Q: What does PW91 give for As on the Se site (site 1 of 3) in CuLa3GeSe7 in P63 (substituted fraction x = 1/14) (remark: doubtful: it includes the strain energy of another functional's geometry)?
A: The substitutional energy is 2.0 eV.

Task: estimate the GGA-PBEsol result for a neutral interstitial B atom in AlCuTi2 in P4/mmm (periodic cell with 32 atoms).
Answer: average DOS within approximately ±0.4 eV of the Fermi level 0.964 states/eV per atom, spin polarisation near the Fermi level -3.72 %, total magnetization of the cell 4.397 μ_B and largest atomic spin magnetic moment 0.335 μ_B

Task: estimate the PBEsol+D3(BJ) result for the (110) chalcopyrite silver thioaluminate surface in I-42d (6.0 Å slab).
Answer: calculated E_gap 1.8 eV
Experiment gives bulk AgAlS2 (I-42d) a band gap of 3.13 eV (single crystal, room-temperature gap).

Task: estimate the r²SCAN result for Ta4NbHfSi12 in I222.
Answer: average DOS within approximately ±0.4 eV of the Fermi level 0.265 states/eV per atom and mixing enthalpy with respect to C222 HfTa2Si6 and C222 NbTa2Si6 0.808 meV per atom

Q: What does GGA-PBEsol give for NiCo3B2 in Cmmm?
A: The cell parameter a is 4.168 angstrom, the cell parameter along the b axis is 6.965 angstrom and the unit-cell parameter c is 6.948 angstrom.

Q: What does GGA-PBE give for the (11-20) Sn2CGe surface in R3m (3.9 Å slab) (remark: doubtful: it includes the strain energy of another functional's geometry)?
A: The surface energy is 0.4 J/m².

Task: estimate the GGA-PBE result for Sb on the Si site (site 2 of 2) in alpha-trisilicon tetranitride (substituted fraction x = 1/12).
Answer: total magnetization of the cell 0.999 μ_B and largest atomic spin magnetic moment 0.217 μ_B

Task: estimate the GGA-PBE result for a neutral Li vacancy in lithium metatantalate in Cmcm (periodic cell with 30 atoms).
Answer: total magnetization of the cell 0.984 μ_B and largest atomic spin magnetic moment 0.150 μ_B

Task: estimate the GGA-PBEsol result for Ge on the Si site (next to 2 Ir, 3 Ni and 1 Pt) in Ni2PtIrSi4 in Pm (with 25% germanium).
Answer: average DOS within approximately ±0.4 eV of the Fermi level 0.318 states/eV per atom

Q: What does GGA-PBE give for the (010) ditantalum pentoxide surface in Pmmn (13.0 Å slab)?
A: The ionization potential (IP) is 5.5 eV.

Task: estimate the GGA-PBEsol result for a (100)-cut slab of ordered NiGe0.5Si0.5 (thickness of about 9 Å, with substitution of the outermost Ge by Pt).
Answer: average DOS within approximately ±0.2 eV of the Fermi level 0.483 states/eV per atom

Task: estimate the r²SCAN+rVV10 result for a neutral W vacancy (next to 1 Se, 5 Te and 2 W) in W2Mo2SeTe7 in Pm (24-atom cell).
Answer: average DOS within approximately ±0.4 eV of the Fermi level 0.391 states/eV per atom